DFT results

DFT (r2SCAN) predicts that rhombohedral LiNiH$_{2}$ in R$\bar{3}$m (remark: the magnetic order is undecided) has a maximum local magnetic moment of 0.13 μB, a saturation magnetisation μ_0M_s of 0.05 T, a magnitude of the spin polarisation of the Fermi-level density of states of 31 % and an energetic preference for ferromagnetism over the lowest-lying alternative ordering of 0.4 meV per magnetic atom.
DFT (PBE) gives tetragonal MnCu$_{2}$P$_{2}$ in P$\bar{4}$m2 a maximum local magnetic moment of 1.79 μB, a saturation magnetisation μ_0M_s of 0.00 T, a magnitude of the spin polarisation of the Fermi-level density of states of 0.0 % and an energetic preference for ferromagnetism over the lowest-lying alternative ordering of -20 meV per magnetic atom.
DFT (r2SCAN) predicts that tetragonal ScFeAl$_{5}$ in P4/mmm has a maximum local magnetic moment of 1.61 μB, a saturation magnetisation μ_0M_s of 0.00 T, a magnitude of the spin polarisation of the Fermi-level density of states of 0.0 % and an energetic preference for ferromagnetism over the lowest-lying alternative ordering of -115 meV per magnetic atom.
DFT (r2SCAN) predicts that tetragonal Mg$_{2}$RhH$_{2}$ in I4/mmm (remark: the magnetic order is undecided) has a maximum local magnetic moment of 0.09 μB, a saturation magnetisation μ_0M_s of 0.02 T, a magnitude of the spin polarisation of the Fermi-level density of states of 10 % and an energetic preference for ferromagnetism over the lowest-lying alternative ordering of 0.1 meV per magnetic atom.
r²SCAN+U predicts that monoclinic Li$_{6}$NiCo$_{2}$O$_{6}$F$_{3}$ in P2$_{1}$/c has a maximum local magnetic moment of 0.97 μB, a saturation magnetisation μ_0M_s of 0.00 T and an energetic preference for ferromagnetism over the lowest-lying alternative ordering of -5 meV per magnetic atom.
r²SCAN+rVV10 gives tetragonal CsTi$_{2}$Sb$_{2}$H in P4/mmm a maximum local magnetic moment of 0.44 μB, a saturation magnetisation μ_0M_s of 0.00 T, a magnitude of the spin polarisation of the Fermi-level density of states of 0.0 % and an energetic preference for ferromagnetism over the lowest-lying alternative ordering of -34 meV per magnetic atom.
hybrid DFT (HSE06) gives hexagonal MnTe a maximum local magnetic moment of 4.53 μB, a saturation magnetisation μ_0M_s of 0.00 T and an energetic preference for ferromagnetism over the lowest-lying alternative ordering of -100 meV per magnetic atom. In experiments on it, the ordered moment is 5 μB (NiAs type, for Mn).
r²SCAN+rVV10 predicts that monoclinic RbMnS$_{2}$ in C2/c has a maximum local magnetic moment of 3.19 μB, a saturation magnetisation μ_0M_s of 0.00 T and an energetic preference for ferromagnetism over the lowest-lying alternative ordering of -170 meV per magnetic atom.
DFT (r2SCAN) predicts that cubic Sc$_{2}$MgIn in Fm$\bar{3}$m has a maximum local magnetic moment of 0.24 μB, a saturation magnetisation μ_0M_s of 0.00 T, a magnitude of the spin polarisation of the Fermi-level density of states of 0.0 % and an energetic preference for ferromagnetism over the lowest-lying alternative ordering of -6 meV per magnetic atom.
DFT (r2SCAN) predicts that orthorhombic V$_{2}$Mn$_{3}$Si$_{2}$ in Immm (remark: the magnetic order is undecided) has a maximum local magnetic moment of 2.86 μB, a saturation magnetisation μ_0M_s of 0.45 T and a magnitude of the spin polarisation of the Fermi-level density of states of 25 %.
DFT (r2SCAN) predicts that ScCoBN in P4/nmm (remark: the magnetic order is undecided) has a maximum local magnetic moment of 0.12 μB, a saturation magnetisation μ_0M_s of 0.03 T, a magnitude of the spin polarisation of the Fermi-level density of states of 18 % and an energetic preference for ferromagnetism over the lowest-lying alternative ordering of 0.0 meV per magnetic atom.
DFT (r2SCAN) predicts that trigonal NbTeSe in P3m1 (remark: the magnetic order is undecided) has a maximum local magnetic moment of 0.33 μB, a saturation magnetisation μ_0M_s of 0.00 T, a magnitude of the spin polarisation of the Fermi-level density of states of 0.0 % and an energetic preference for ferromagnetism over the lowest-lying alternative ordering of 0.0 meV per magnetic atom.
r²SCAN+rVV10 gives hexagonal Cr$_{2}$Se$_{3}$ in P6$_{3}$/mcm a maximum local magnetic moment of 2.83 μB, a saturation magnetisation μ_0M_s of 0.00 T, a magnitude of the spin polarisation of the Fermi-level density of states of 0.0 % and an energetic preference for ferromagnetism over the lowest-lying alternative ordering of -35 meV per magnetic atom. When Cr2Se3 (R-3) is measured, the ordered moment is 2.6 μB (for Cr, 6.5 K, quoted from the magnetic structure study of Adachi et al.).
r²SCAN+U gives rhombohedral MgNiTi$_{2}$O$_{6}$ in R3 a maximum local magnetic moment of 1.69 μB, a saturation magnetisation μ_0M_s of 0.00 T and an energetic preference for ferromagnetism over the lowest-lying alternative ordering of -1 meV per magnetic atom.
r²SCAN+rVV10 predicts that orthorhombic Ba$_{2}$AgO in Cmme has a maximum local magnetic moment of 0.03 μB, a saturation magnetisation μ_0M_s of 0.04 T and a magnitude of the spin polarisation of the Fermi-level density of states of 11 %.
r²SCAN+rVV10 predicts that orthorhombic Ca$_{2}$CuO$_{3}$ in Immm has a maximum local magnetic moment of 0.48 μB, a saturation magnetisation μ_0M_s of 0.00 T and an energetic preference for ferromagnetism over the lowest-lying alternative ordering of -85 meV per magnetic atom. Experimentally, it has an ordered moment of 0.09 μB (quasi one-dimensional corner-sharing Cu-O chain structure, single crystal, for Cu, zero-field muon spin relaxation).